{"formula": "trigonal ZrMoN2", "sg": "No. 164", "xc": "PBEsol", "density of states within about 0.2 eV of the Fermi level [states/eV per atom]": 0.324, "mean Fermi velocity [10⁵ m/s]": 3.641}
{"formula": "CuAu-I-type GaAs0.5Sb0.5", "case": "+1.2% (001) biaxial strain", "xc": "LDA", "lowest optical phonon at the zone centre (negative if imaginary) [cm⁻¹]": 59.36}
{"formula": "trigonal Sc2InGaO6", "sg": "No. 164", "case": "(0001)-plane biaxial strain: +1.6%, cell clamped out of plane", "xc": "PBEsol", "hole mass (harmonic mean over directions) [m_e]": 0.638, "energy relative to the unstrained cell [meV/atom]": 8.324, "mean in-plane stress, positive in tension [GPa]": 6.832}
{"formula": "4H-CdI2", "sg": "P63mc", "xc": "PBE+D3+SOC", "volume [Å³/atom]": 36, "lab value": "CdI2 (P3m1): volume = 35.47 Å³/atom (diffraction)"}